Task: estimate the vdW-DF-cx result for ordered W0.75Mo0.25S0.5Te1.5 in Pm (pressure: 2 GPa).
Answer: mean atomic volume 22.7 Å³/atom

As measured, Te (P3221) at ambient pressure has a volume of 33.77 Å³/atom (diffraction).
Q: What does PBE+D3 give for trigonal Te in P3221 (at 1.5 GPa)?
A: The mean atomic volume is 31.7 Å³/atom.

Q: What does DFT (LDA) give for ordered Mg0.5Zn0.5O in P4/mmm?
A: The mean atomic volume is 9.2 Å³/atom.

Task: estimate the GFN1-xTB (tight binding) result for ordered Sn0.5Ge0.5 in I-4m2.
Answer: mean atomic volume 20.0 Å³/atom

Q: What does CHGNet 0.3.0 (machine-learned potential) give for ordered Ba0.5Sr0.5Zr0.5Ti0.5O3 in Pmmm (uniaxial [010] strain of -2.4%)?
A: The mean atomic volume is 13.7 Å³/atom.

Q: What does DFT-PBE give for MoAs in P6_3/mmc?
A: The mean atomic volume is 16.3 Å³/atom.

Task: estimate the DFT-PBE result for Li4SnO4 in I4/m.
Answer: mean atomic volume 11.8 Å³/atom

Task: estimate the DFT-PBEsol result for ordered Sn0.5Ge0.5C7 in P-4m2.
Answer: mean atomic volume 7.6 Å³/atom